Computed values

* RbAg3F6 (rubidium silver fluoride) (Cmmm, #65): PET-MAD-S 1.6 (machine-learned potential) ΔEf -1.6 eV per atom
* IrCo5Al6 intermetallic (Cmmm, #65): DFT-HSE06 DOS within ~0.4 eV of EF 0.252 states/eV per atom
* InHBr2 (I4/mcm, #140): WC G_VRH 7.18 GPa, modulus of elasticity (Hill average) 19.16 GPa, elastic modulus C11 34.66 GPa, elastic modulus C12 21.36 GPa, elastic modulus C13 16.22 GPa
* K4Cd4As2BiSb (I4mm, #107): OFR2 (remark: doubtful: the gap is so narrow that the bands may be inverted) me* 0.05 m₀
* Mg2Cd5Te7 (magnesium cadmium telluride) (R3m, #160), ε_biax = +0.75% in the (0001) plane: DFT-HSE06 calculated direct gap Eg,dir 1.817 eV, E_strain 0.726 meV atom⁻¹, ⟨σ∥⟩ (tension positive) 0.531 GPa
* Ti4Al3 intermetallic (P6/mmm, #191), +1% uniaxial strain parallel to [11-20]: OFR2 DOS within ~0.2 eV of EF 0.567 states/eV per atom
* BaYCo2O5 (barium yttrium cobalt oxide) (P4/mmm, #123), ferromagnetic (001) planes stacked antiferromagnetically: DFT-r2SCAN length of lattice vector a 3.842 Å, lattice parameter c 7.570 Å, D_calc 6.302 g cm⁻³, average distance from each atom to its closest neighbor 2.093 Å [lab value: BaYCo2O5 (P4/mmm): a = 3.891, c = 7.499 Å (diffraction)]
* ZnSc2O (R-3m), on the lattice of MgSc2O: DFT-r2SCAN elastic modulus C13 21.04 GPa, elastic modulus C33 81.12 GPa, elastic modulus C44 36.65 GPa, Poisson's ratio from the Hill-averaged bulk and shear moduli 0.192, polycrystalline longitudinal sound velocity 5.165 km s⁻¹, speed of sound (shear waves, polycrystal) 3.188 km s⁻¹
* Ta4ReTe10 (tantalum rhenium telluride) (Cm, #8), ε_biax = -1% in the (001) plane: DFT (LDA) calculated Eg 0.0 eV
* CdHg3Zn4S8 (cadmium mercury zinc sulfide) (P3m1, #156): r2SCAN+rVV10 cell volume per atom 22 A^3/atom
* Cd5S3Te2 (Imm2, #44), ε_biax = -0.75% in the (010) plane: DFT-HSE06 calculated direct gap Eg,dir 1.107 eV, E_strain 1.279 meV atom⁻¹, ⟨σ∥⟩ (tension positive) -0.618 GPa
* Pb3SnSeSTe2 (Cm, #8): DFT-PBEsol calculated Eg 0.3 eV
* In7GaP2As6 (Pmm2, #25): PET-MAD-S 1.6 (machine-learned potential) ΔEf -0.4 eV per atom
* chalcopyrite zinc silicon arsenide (I-42d, #122), +2.4% uniaxial strain parallel to [001]: DFT-PBEsol cell volume per atom 22 A^3/atom
* Fe2CrCSn (P4/mmm, #123), ε_biax = -1% in the (001) plane: r2SCAN+SOC DOS within ~0.2 eV of EF 0.652 states/eV per atom, maximum local spin moment 1.714 μ_B, max. abs. orbital moment on a single atom 0.028 μ_B
* Hf2CrPt intermetallic (P4/mmm, #123): vdW-DF-C09 net spin moment 0.1 μ_B/atom
* Pb2ZrO2Se2 (I4/mmm, #139): DFT (LDA) cell volume per atom 19 A^3/atom
* Ba2PdSe (barium palladium selenide) (R-3m, #166): DFT (LDA) cell volume per atom 33 A^3/atom
* NiAlSn intermetallic (F-43m, #216): rSCAN (remark: doubtful: it includes the strain energy of another functional's geometry) ΔEf -0.4 eV per atom
* V2WSi6 (vanadium tungsten silicide) (C222, #21), +1% uniaxial strain parallel to [001]: rMS-RPBEl DOS within ~0.2 eV of EF 0.472 states/eV per atom
* PbSb2S4 (R-3m, #166): r2SCAN+rVV10 elastic modulus C13 22.35 GPa, elastic modulus C33 44.48 GPa, elastic modulus C44 21.97 GPa, Poisson's ratio from the Hill-averaged bulk and shear moduli 0.252
* InGaMgO4 (indium gallium magnesium oxide) (R3m, #160): DFT-PBEsol me* 0.24 m₀
* La2InTe (lanthanum indium telluride) (Pmmm, #47): DFT-HSE06 (remark: doubtful: it includes the strain energy of another functional's geometry) ΔEf -1.2 eV per atom
* TaTiRu10 intermetallic (Pmmm, #47): r2SCAN-L DOS within ~0.4 eV of EF 1.040 states/eV per atom
* gamma titanium aluminide, +0.5% uniaxial strain parallel to [001]: DFT-HSE06 DOS within ~0.2 eV of EF 0.552 states/eV per atom, average band velocity magnitude at EF 5.433 10⁵ m/s, E_strain 0.247 meV atom⁻¹, axial stress under uniaxial loading (tensile positive) 0.934 GPa
* Co4Ga3Al (R-3m): DFT-HSE06 cell volume per atom 11 A^3/atom
* Cd2ZnS2Se (I4mm, #107): DFT-PBEsol DOS within ~0.2 eV of EF 0.176 states/eV per atom
* Lu2ScO2 (I4/mmm): SOGGA ΔEf -2.1 eV per atom
* Ga2Te5 (I4/m), +1% uniaxial strain along [100]: DFT-r2SCAN (remark: doubtful) me* 0.21 m₀
* WMo2TiSe8 (tungsten molybdenum titanium selenide) (P3m1, #156): PBEsol+SOC DOS within ~0.4 eV of EF 0.201 states/eV per atom
* strontium orthoplumbate (Cmce, #64): PBEsol+D3(BJ) ΔEf -2.3 eV per atom [lab value: Sr2PbO4 (Pbam): formation enthalpy -1565 kJ/mol (powder, 298.15 K, isoperibol solution calorimetry in 6M HCl)]
* Hf3ZrPd4Ge4 (Pm), -1% biaxial strain in the (001) plane: DFT-r2SCAN length of lattice vector a 6.598 Å, cell length b 3.900 Å, lattice parameter c 7.764 Å, D_calc 11.16 g cm⁻³, average distance from each atom to its closest neighbor 2.600 Å, smallest first-neighbour distance of hafnium 2.733 Å